{"formula": "Ti4Si3Pd", "sg": "P4/mmm", "xc": "PET-MAD-S 1.6 (machine-learned potential)", "bulk modulus [GPa]": 149}
{"formula": "Na2PdC2", "sg": "P-3m1", "case": "uniaxial [0001] strain of -3.6%", "xc": "HSE12s", "calculated smallest valence-to-conduction band gap at the same k-point [eV]": 1.562, "measured": "unstrained Na2PdC2 (P-3m1): smallest direct gap 2.09 eV (powder, diffuse reflectance)"}
{"formula": "GaBNAs", "sg": "P-6m2", "xc": "PET-OMAD-S+D3(BJ) (machine-learned potential)", "remark": "doubtful: it relaxed to a cell whose proportions differ from the given one's by over 8%; without LO-TO splitting", "top zone-centre optical mode [1/cm]": 916}
{"formula": "cubic double perovskite Ba2ScTaO6", "xc": "MACE-MPA-0 (machine-learned potential)", "atomic volume [Å³/atom]": 14.4}
{"formula": "Cu2Bi2O2SSe", "sg": "P4mm", "xc": "vdW-DF2", "remark": "without LO-TO splitting", "top zone-centre optical mode [1/cm]": 385}
{"formula": "TaV2Si6", "sg": "C222", "xc": "TPSS", "D(E) averaged from about 0.2 eV below to about 0.2 eV above EF [states/eV per atom]": 0.478}
{"formula": "Zn2La2CuAgP4", "sg": "Cm", "xc": "r2SCAN", "density [g/cm^3]": 5.798, "nearest-neighbor distance averaged over all atoms [Å]": 2.548, "a-axis length [Å]": 15.40, "b lattice parameter [Å]": 4.125, "unit-cell parameter c [Å]": 7.156, "angle β between the conventional lattice vectors a and c [deg]": 117.5}
{"formula": "Ge4F4I3Br", "sg": "Cm", "xc": "r2SCAN+rVV10", "remark": "without LO-TO splitting", "top zone-centre optical mode [1/cm]": 503}